monoclinic NaLa₂TaO₆ (space group P2₁/c) was studied in r²SCAN+rVV10, where its average volume per atom equals 14 Å³/atom.
Rb3ThF7 (space group Cm) was studied in r2SCAN, where its average volume per atom equals 22 Å³/atom.
tetragonal RbAu₄Sn₄ (space group P4₂/nmc) was studied in r²SCAN+rVV10, where its average volume per atom equals 25 Å³/atom.
Within r²SCAN+rVV10, Cu2HgGeTe3Se (space group Cm) is found to have an average volume per atom of 27 Å³/atom.
ilmenite-type ZnGeO3 (space group R-3) was studied in r²SCAN+rVV10, where its average volume per atom equals 10 Å³/atom.
Measurements on LaIrSi (P213) find a volume of 21.47 Å³/atom (diffraction). Within r2SCAN, LaIrSi (space group P213) is found to have an average volume per atom of 22 Å³/atom.
monoclinic Cs₂BeO₂ (space group P2₁/c) was studied in r²SCAN+rVV10, where its average volume per atom equals 21 Å³/atom.
La3In2Ga3O12 (space group Ia-3d) was studied in HSE06, where its average volume per atom equals 14 Å³/atom.
Within HSE06, monoclinic LiYSiO₄ (space group P2₁/c) is found to have an average volume per atom of 12 Å³/atom.
tetragonal MgZn₂BeO₄ (space group I4̄2m) was studied in r2SCAN, where its average volume per atom equals 10 Å³/atom.
Measurements on YbVO3 (Pnma) find a volume of 10.99 Å³/atom (diffraction). Within r²SCAN+U, triclinic YbVO₃ (space group P1̄) is found to have an average volume per atom of 11 Å³/atom.
Experiment gives La2MoO6 (I-42m) a volume of 14.85 Å³/atom (diffraction). Within HSE06, La2MoO6 (space group I-42m) is found to have an average volume per atom of 16 Å³/atom.
Within r2SCAN, rhombohedral Sn₃Se₄ (space group R3̄m) is found to have an average volume per atom of 27 Å³/atom.
trigonal CaPaF₆ (space group P321) was studied in r2SCAN, where its average volume per atom equals 13 Å³/atom.
triclinic NiGeO₂ (space group P1) was studied in r²SCAN+U, where its average volume per atom equals 13 Å³/atom.
monoclinic Sr₃ZnIn (space group P2₁/m) was studied in r2SCAN, where its average volume per atom equals 38 Å³/atom.
half-Heusler MgPdSb (space group F4̄3m) was studied in PBEsol, where its average volume per atom equals 21 Å³/atom.
tetragonal Mg₂Mn₆CN (space group P4/mmm) was studied in r2SCAN, where its average volume per atom equals 13 Å³/atom.
Within r2SCAN, hexagonal Hf₄GaC₂ (space group P6₃/mmc) is found to have an average volume per atom of 16 Å³/atom.
monoclinic HgTi(AsO₄)₂ (space group C2/m) was studied in r2SCAN, where its average volume per atom equals 14 Å³/atom.
Within vdW-DF3-opt2, trigonal Mg₂ZnO₃ (space group P3̄m1) is found to have an average volume per atom of 10 Å³/atom.
Ni2Bi3 (space group R-3c) was studied in r²SCAN+rVV10, where its average volume per atom equals 22 Å³/atom.
When Pd2Ga (Pnma) is measured, the volume is 14.43 Å³/atom (295 K, diffraction). Within r2SCAN, Pd2Ga (space group Pnma) is found to have an average volume per atom of 15 Å³/atom.
CuIn3Sb2Te2 (space group P-4m2) was studied in r²SCAN+rVV10, where its average volume per atom equals 32 Å³/atom.
When Bi2Se3 (R-3m) is measured, the volume is 28.38 Å³/atom (diffraction). rhombohedral Bi₂Se₃ was studied in r²SCAN+rVV10, where its average volume per atom equals 29 Å³/atom.
Measurements on Ba2SnO4 (I4/mmm) find a volume of 16.17 Å³/atom (diffraction). Within r²SCAN0, Ruddlesden-Popper Ba₂SnO₄ is found to have an average volume per atom of 16 Å³/atom.
hexagonal TiNb₃B₈ (space group P6/mmm) was studied in r2SCAN, where its average volume per atom equals 9 Å³/atom.
Within r2SCAN, tetragonal Zn₂SnS₄ (space group I4̄2m) is found to have an average volume per atom of 23 Å³/atom.
Li2Cu3 (space group I4/mmm) was studied in r2SCAN, where its average volume per atom equals 12 Å³/atom.
Within r2SCAN, cubic Y₃MgC (space group Pm3̄m) is found to have an average volume per atom of 25 Å³/atom.
Within vdW-DF3-opt2, berndtite (SnS₂) (space group P3̄m1) is found to have an average volume per atom of 23 Å³/atom.
Within r2SCAN, tetragonal ordered Ta₀.₂Nb₀.₈C (space group I4/m) is found to have an average volume per atom of 11 Å³/atom.